DFT results

LAK run on V2CIn (#194) (remark: doubtful: it includes the strain energy of another functional's geometry) finished: heat of formation = -0.37 eV per atom
r²SCAN run on ZrRuPdSi2 (I-4m2) finished: heat of formation = -0.81 eV per atom
PBEsol run on GeAsSe (#52) (remark: doubtful: it includes the strain energy of another functional's geometry) finished: heat of formation = -0.14 eV per atom
r²SCAN run on Zr2V2CN3 (#65) (remark: doubtful: two programs disagree under PBEsol) finished: heat of formation = -1.30 eV per atom
SevenNet-0 (machine-learned potential) run on AgAsO2 (#11) finished: heat of formation = -0.73 eV per atom
PET-OMAD-S (machine-learned potential) run on Ge7S5Se2 (#166) finished: heat of formation = -0.27 eV per atom
r2SCAN+D3(BJ)-ATM run on Cd2GeSiN4 (#82) finished: heat of formation = -0.45 eV per atom
PET-OMat-S (machine-learned potential) run on SrGe2Se3 (P-3m1) finished: heat of formation = -0.77 eV per atom
vdW-DF3-opt1 run on CdAg (#129) finished: heat of formation = -0.03 eV per atom [experiment: CdAg (Pm-3m): formation enthalpy = -18 kJ/mol, or -0.093 eV/atom]
optB88-vdW run on Sc3AlO (#47) (remark: doubtful: it includes the strain energy of another functional's geometry) finished: heat of formation = -1.59 eV per atom
r²SCAN run on Ca2N2F (#15) finished: heat of formation = -1.76 eV per atom
PBEsol run on Ca2Co4B4ON (Cmmm) finished: heat of formation = -0.87 eV per atom
r2SCAN+D3(BJ)+SOC run on Nb6SbAl (#200) finished: heat of formation = -0.30 eV per atom
LDA run on Sn2PbSi (P3m1) (remark: doubtful: it includes the strain energy of another functional's geometry) finished: heat of formation = 0.22 eV per atom
PET-OMAD-S (machine-learned potential) run on NbZrTa2Si2 (#107) finished: heat of formation = -0.64 eV per atom
PBEsol run on Nb4WC2N3 (#187) finished: heat of formation = -0.91 eV per atom
HSE06 run on BaPdSiGe2 (#107) (remark: doubtful: it includes the strain energy of another functional's geometry) finished: heat of formation = -0.58 eV per atom
vdW-DF3-opt1 run on Ga3AlBP5 (#160) (remark: doubtful: it includes the strain energy of another functional's geometry) finished: heat of formation = -0.30 eV per atom
PBEsol run on MgSn2Sb2 (#36) finished: heat of formation = -0.08 eV per atom
LDA run on YCuIn5 (#123) (remark: doubtful: it includes the strain energy of another functional's geometry) finished: heat of formation = -0.27 eV per atom
PET-MAD-S 1.6 (machine-learned potential) run on HfMoNb2Ge2 (#107) finished: heat of formation = -0.37 eV per atom
PBEsol run on SrZn2InSi (#107) finished: heat of formation = -0.30 eV per atom
HSE06 run on K2Sn2PSb (#156) finished: heat of formation = -0.35 eV per atom
HSE06 run on BaLuO6I (#149) finished: heat of formation = -1.95 eV per atom
rSCAN run on ZnAl2Se3Te (#1) (remark: doubtful: it includes the strain energy of another functional's geometry) finished: heat of formation = -0.88 eV per atom
r2SCAN+SOC run on TlGeP (#156) finished: heat of formation = 0.11 eV per atom
PET-OMat-S (machine-learned potential) run on Ba3Ca (#225) finished: heat of formation = 0.02 eV per atom
HSE06 run on HgPbF6 (R-3) finished: heat of formation = -1.79 eV per atom
LDA run on TlGeI3 (#148) (remark: doubtful: it includes the strain energy of another functional's geometry) finished: heat of formation = -0.68 eV per atom
SevenNet-l3i5 (machine-learned potential) run on MgCd2Sn (#123) finished: heat of formation = -0.05 eV per atom
PBEsol run on CaMgSn (#186) finished: heat of formation = -0.57 eV per atom
SOGGA run on Hf3NbC4 (#65) finished: heat of formation = -0.94 eV per atom